{"formula": "SbVSe2Te2", "sg": "P2/m, #10", "xc": "r2SCAN", "net spin moment [μB per atom]": 0.0}
{"formula": "Zr4C3N", "sg": "R-3m, #166", "case": "-0.8% biaxial strain in the (10-10) plane", "xc": "PBE", "theoretical energy gap [eV]": 0.0}
{"formula": "Ba2SnTiO6", "sg": "P4/mmm, #123", "xc": "MS2", "remark": "doubtful: it includes the strain energy of another functional's geometry", "formation energy [eV atom⁻¹]": -2.9}
{"formula": "beta-diplatinum silicide", "xc": "PET-OMat-S (machine-learned potential)", "mean atomic volume [A^3/atom]": 15, "experiment": "Pt2Si (I4/mmm): volume 15.49 Å³/atom (diffraction)"}
{"formula": "cubic perovskite strontium tin oxide", "xc": "SevenNet-0 (machine-learned potential)", "formation energy [eV atom⁻¹]": -2.2}
{"formula": "rutile-type silicon dioxide", "xc": "r2SCAN", "arithmetic mean of the Voigt and Reuss shear moduli [GPa]": 226.4, "polycrystalline Young's modulus (Hill) [GPa]": 546.4, "C11 [GPa]": 452.4, "C12 [GPa]": 202.7, "C13 [GPa]": 195.5, "experiment": "shear modulus 220 GPa (stishovite), Young's modulus 536.2 GPa (single crystal, Hill average of measured single-crystal constants), C11 453 GPa (stishovite (rutile structure), 298 K), C12 211 GPa (stishovite (rutile structure), 298 K), C13 203 GPa (stishovite (rutile structure), 298 K)"}
{"formula": "indium(II) sulfide", "sg": "I4/mcm, #140", "case": "+2.25% uniaxial strain along [110]", "xc": "PET-OMat-S (machine-learned potential)", "mean atomic volume [A^3/atom]": 27, "experiment": "unstrained InS (Pnnm): volume 23.29 Å³/atom (diffraction)"}
{"formula": "CaLaAlO4", "sg": "I4mm, #107", "xc": "PBE", "m_e* [m0]": 0.68}
{"formula": "Ge3Si5", "sg": "Cmm2, #35", "case": "at 2 GPa", "xc": "CHGNet 0.3.0 (machine-learned potential)", "mean atomic volume [A^3/atom]": 21}
{"formula": "Ga2AlBP4", "sg": "Pmm2, #25", "xc": "r2SCAN+D3(BJ)", "remark": "doubtful", "hole eff. mass (directional harmonic avg.) [m0]": 1.061}
{"formula": "In2PI", "sg": "R-3m, #166", "case": "at 4.5 GPa", "xc": "PBE", "density of states within about 0.2 eV of the Fermi energy [states/eV per atom]": 0.442, "average electron speed at the Fermi level [10⁵ m/s]": 7.073}
{"formula": "Mo3RuPt2Si3", "sg": "P3m1, #156", "xc": "PET-OMat-S (machine-learned potential)", "formation energy [eV atom⁻¹]": -0.1}
{"formula": "NaIO2H2", "sg": "Cmcm, #63", "xc": "SevenNet-0 (machine-learned potential)", "remark": "doubtful: it relaxed to a cell whose proportions differ from the given one's by over 8%; without LO-TO splitting", "highest-frequency Γ mode without LO–TO splitting [cm⁻¹]": 1638}
{"formula": "AlB3N4", "sg": "Imm2", "case": "at 6 GPa", "xc": "r2SCAN+D3(BJ)", "maximum distance from B to its first-shell neighbors [Å]": 1.509, "ΔV/V_0 [%]": -11.13}
{"formula": "Cu2ZnSnO4", "sg": "P-3m1, #164", "xc": "rigid-ion Morse (force field)", "lowest zone-center optical phonon frequency (negative if imaginary) [cm⁻¹]": -182.4}
{"formula": "rock-salt LiCl", "sg": "Fm-3m", "case": "+1.6% biaxial strain in the (110) plane", "xc": "PBE+D2", "m_e* [m0]": 0.47}